HSE06 hybrid DFT gives a (010)-oriented surface of NiAgCu2Al6 in Cm, monoclinic (6.2 Å thin film) a theoretical band gap of 0.0 eV. HSE06@PBE predicts that thallium arsenic selenide in R3m, rhombohedral has a theoretical band gap of 1.2 eV. Measurements on it find a band gap of 1.3 eV. HSE06 hybrid DFT predicts that Au9Sn in C2/m, monoclinic has a theoretical band gap of 0.0 eV. rVV10 predicts that a two-dimensional crystal of MoSSe in Pnnm, orthorhombic (number of layers: 1) has a theoretical band gap of 1.5 eV. As measured, MoSSe (P3m1) has an optical gap of 1.68 eV (film, 1 layer, photoluminescence). DFT (PBEsol) predicts that In in P63/m has a theoretical band gap of 0.0 eV. Measurements on In (phase not stated) find a band gap of 0 eV (a metal, no gap). HSE06 hybrid DFT gives a (100)-oriented surface of ZrNi2In5 in I4/mmm, tetragonal (4.3 Å thin film) a theoretical band gap of 0.0 eV. MS0 gives a two-dimensional crystal of CdI2-type vanadium(II) bromide in P-3m1, trigonal (number of layers: 1) (remark: not the ground state) a theoretical band gap of 2.7 eV. HSE06 hybrid DFT predicts that a (001)-oriented surface of Sc4O5 in I4/m, tetragonal (8.6 Å thin film) has a theoretical band gap of 0.0 eV. HSE12s gives NaLiB12C2 in Pm, monoclinic a theoretical band gap of 2.2 eV. HSE06 hybrid DFT predicts that a (100)-oriented surface of Ta4Ga2N in Pbam, orthorhombic (10.8 Å thin film) has a theoretical band gap of 0.0 eV. HSE06 hybrid DFT predicts that a (110)-oriented surface of double perovskite Ba2CdTeO6 (8.8 Å thin film) has a theoretical band gap of 2.5 eV. Experiment gives bulk Ba2CdTeO6 (I4/m) a band gap of 3.3 eV (powder, diffuse reflectance). HSEsol gives a (010)-oriented surface of MgCd2Se3 in Imm2, orthorhombic (12.8 Å thin film) a theoretical band gap of 2.4 eV. HSE12s gives Al5P2As2Sb in Cm, monoclinic a theoretical band gap of 1.4 eV. HSE06 hybrid DFT gives a (110)-oriented surface of Zr2NbRh in P4/mmm, tetragonal (7.0 Å thin film) a theoretical band gap of 0.0 eV. vdW-DF-cx gives a (010)-oriented surface of Hf2O in Pnnm, orthorhombic (8.5 Å thin film) a theoretical band gap of 0.0 eV. EV93 predicts that a (110)-oriented surface of lithium hexafluorophosphate in Fm-3m, cubic (12.9 Å thin film) has a theoretical band gap of 6.7 eV.